LDA run on HfRh3 in Pm-3m finished: ΔE_f = -0.8 eV per atom
PBEsol run on body-centered cubic V, biaxially strained by +1.5% in the (110) plane finished: volume per atom = 13 Å^3/atom; vs experimental value: unstrained V (Im-3m): volume 13.88 Å³/atom (diffraction)
PBEsol run on orthorhombic OsB2 in Pmmn, biaxially strained by -1.2% in the (010) plane finished: electronic DOS in a window of about ±0.2 eV centered on the Fermi energy = 0.194 states/eV per atom, unscreened plasma energy averaged over polarisation directions = 4.591 eV, directionally averaged resistivity–mean free path product = 15.26 10⁻¹⁶ Ω m², E_strain = 5.708 meV/atom, mean in-plane stress σ_∥ (positive = tensile) = -8.737 GPa
PBEsol run on hcp Ti finished: B_0 = 119 GPa; vs experimental value: bulk modulus 108.4 GPa (α)